Calculated properties

DFT (r2SCAN) predicts that MoIr3 in P63/mmc has a formation energy of -0.36 eV atom⁻¹.
DFT (r2SCAN) gives SrOsSi in P4/nmm a magnetization M of 0.00 Bohr magnetons per atom.
DFT (PBE) gives SrOs4B4 in P42/n a D_calc of 12.61 g/cc, a cohesive energy Ec of 6.92 eV atom⁻¹ and a total DOS at the Fermi energy of 0.84 per eV per atom.
r²SCAN+U gives NiPdF6 in Fm-3m an E_AFM − EFM at the same geometry of -29.0 meV per magnetic atom, a change in E_AFM − EFM per 1% volume expansion of 1.70 meV per magnetic atom, a relative volume excess of the ferromagnetic state over the antiparallel spin state of 0.25 %, a ratio of local moment magnitudes in the ferromagnetic state to those in the antiferromagnetic state of 1.08, a percentage loss of antiferromagnetic stabilisation energy (vs FM) under 1% tensile volumetric strain of 5.9 % and an E(FM) − E(AFM) with both orders on one fixed structure of 29 meV per magnetic atom.
DFT (r2SCAN) gives Th2TiGeO8 in I-4m2 a D_calc of 6.73 g/cc, an E_hull (compound itself excluded from the hull) of 16 meV per atom and a cohesive energy Ec of 6.97 eV atom⁻¹.
PBEsol's harmonic phonons gives CdTe a band gap shift due to zero-point motion in a fixed cell of -22 meV and a fixed-cell bandgap shift ΔEg at T = 300 K of -62 meV.
r²SCAN+rVV10 gives GdCu2Si2 in I4/mmm a maximum on-site magnetic moment of 7.08 μB, a saturation magnetisation μ_0M_s of 0.00 T, an absolute DOS spin polarization at EF of 0.0 % and an energy by which FM order is favored over the best competing order of -6 meV per magnetic atom. In experiments on GdCu2Si2 (I4/mmm), the ordered moment is 7.2 μB (polycrystal, for Gd, 2 K, neutron powder diffraction).
hybrid DFT (HSE06) gives LaAsS in Pnma a calculated energy band gap of 0.56 eV.
r²SCAN+rVV10 predicts that NdSn4Sb4 in P-3m1 (remark: 4f moments left out) has a magnetization M of 0.00 Bohr magnetons per atom.
r²SCAN+U+rVV10 gives TlMnO2 in P-1 a calculated smallest direct gap of 1.62 eV.
DFT (r2SCAN) predicts that MnCr2S4 in Pm has a calculated energy band gap of 0.15 eV.
r²SCAN, on the structure from r²SCAN+rVV10, of the electrons alone predicts that BeCN2 in Cm has a refractive index from the r2SCAN meta-GGA of 1.877 and an optical birefringence from the r2SCAN functional of 0.564.